compound; symmetry; functional; remark; formation energy from the elements [eV/atom]; lab value
KNa3Se2; C2/m; SevenNet-0 (machine-learned potential); -; -1.02; -
Cd2HgZn2Te5; Cm; GGA-PBEsol; doubtful: it includes the strain energy of another functional's geometry; -0.32; -
HfScW2Mo2; Imm2; AM05; doubtful: it includes the strain energy of another functional's geometry; -0.04; -
Sc2Co; I4/mcm; SevenNet-l3i5 (machine-learned potential); -; -0.29; formation enthalpy = -80.2 kJ/mol (give or take 0.02, by direct synthesis calorimetry)
Si2N2O; Cmc21; PBE+D3; doubtful: it includes the strain energy of another functional's geometry; -1.60; formation enthalpy = -887.5 kJ/mol (sinoite, 298.15 K)
Sc2Si3N4O3; P-421m; GGA-PBEsol; -; -2.07; -
SnCuS2; P4mm; DFT-LDA; doubtful: it includes the strain energy of another functional's geometry; -0.26; -
Y2Lu2SO5; C2; r²SCAN; -; -3.53; -